DFT results

crystal; space group; case; measured; functional; remark; result
antifluorite lithium telluride; -; -; -; PBEsol+D3(BJ); without LO-TO splitting; highest-frequency Γ mode without LO–TO splitting 335 1/cm
cubic RhAl3; Pm-3n, cubic; -; -; r²SCAN; -; formation enthalpy -0.6 eV/atom
monoclinic In2Ga2Se3Te; Cm, monoclinic; (100)-plane biaxial strain: +1%; -; HSE06+D3(BJ); -; "calculated minimum vertical band gap 0.960 eV; strain-induced change in total energy 1.677 meV per atom; mean in-plane stress σ∥ (positive = tensile) 0.973 GPa"
CsGeO6I; P312; -; -; PBE0; -; calculated minimum vertical band gap 5.609 eV
trigonal In3Ga3As4Sb2; P3m1, trigonal; -; -; r2SCAN+D3(BJ)-ATM+SOC; -; cell volume per atom 27 Å³ per atom
SrZn; Cmcm; -; -; r²SCAN; -; calculated E_gap 0.0 eV
trigonal germanium ditelluride; P-3m1, trigonal; using the PtTe2 cell parameters; -; WC; -; lowest zone-center optical phonon frequency (negative if imaginary) 137.2 1/cm
monoclinic W2SeS2Te; Cm, monoclinic; -1% uniaxial strain parallel to [001]; -; HSE12s; -; calculated minimum vertical band gap 0.952 eV
rhombohedral HgZnSSe; R3m, rhombohedral; -1.5% (0001) biaxial strain, out-of-plane dimension fixed; -; r²SCAN; -; lowest zone-center optical phonon frequency (negative if imaginary) 15.40 1/cm
CaPdAgSi2; I-4m2; -; -; PET-OMAD-S (machine-learned potential); -; bulk elastic modulus 99 GPa
monoclinic AuTlBr4; C2/m, monoclinic; -; -; DFT-LDA; -; cell volume per atom 29 Å³ per atom
NiPt3Al8; Pm-3m; -; -; HSE; -; bulk elastic modulus 135 GPa
D03 Fe3Ge; -; -2.4% uniaxial strain parallel to [111]; unstrained Fe3Ge (P63/mmc): volume 12.21 Å³/atom (diffraction); r²SCAN; -; cell volume per atom 12 Å³ per atom
orthorhombic nickel ditelluride; Pnnm, orthorhombic; -; -; optB86b-vdW; -; DOS near EF (about ±0.2 eV) 0.588 states/eV per atom
cubic ZrNi4Sn; F-43m, cubic; -; -; r²SCAN; without LO-TO splitting; highest-frequency Γ mode without LO–TO splitting 349 1/cm
rhombohedral ScAlN2; R-3m, rhombohedral; at a pressure of 4 GPa; -; GGA-PBEsol; without LO-TO splitting; highest-frequency Γ mode without LO–TO splitting 695 1/cm
cubic Mn2CoAl; F-43m, cubic; (110)-plane biaxial strain: -3%; unstrained Mn2CoAl (F-43m): saturation moment per atom 0.5 μB (polycrystal, 5 K, SQUID magnetometry); r2SCAN+rVV10; doubtful: the run may have ended in a false, metastable or unconverged electronic or spin state; magnetic moment per atom 2.0 μB/atom
hexagonal Mg3ZnO4; P-6m2, hexagonal; +1.5% (0001) biaxial strain, out-of-plane dimension fixed; -; HSE; -; calculated minimum vertical band gap 4.277 eV
Mo3N2; R-3m; -; -; GGA-PBEsol; -; lowest zone-center optical phonon frequency (negative if imaginary) 119.0 1/cm
rhombohedral B5N2As3; R3m, rhombohedral; at a pressure of 3 GPa; -; HSE; doubtful; calculated E_gap 0.4 eV
ScTiCu; P4/nmm; -; -; PET-OMAD-S (machine-learned potential); -; formation enthalpy -0.1 eV/atom
BaYCu2Ge2; P-3m1; -; -; PET-OMat-S (machine-learned potential); -; bulk elastic modulus 62 GPa
Ag4Zn2Ga; Cmmm; -; -; GGA-PBEsol; -; cell volume per atom 17 Å³ per atom
tetragonal LaRhSn3; I4mm, tetragonal; -; -; r2SCAN+rVV10+SOC; -; formation enthalpy -0.7 eV/atom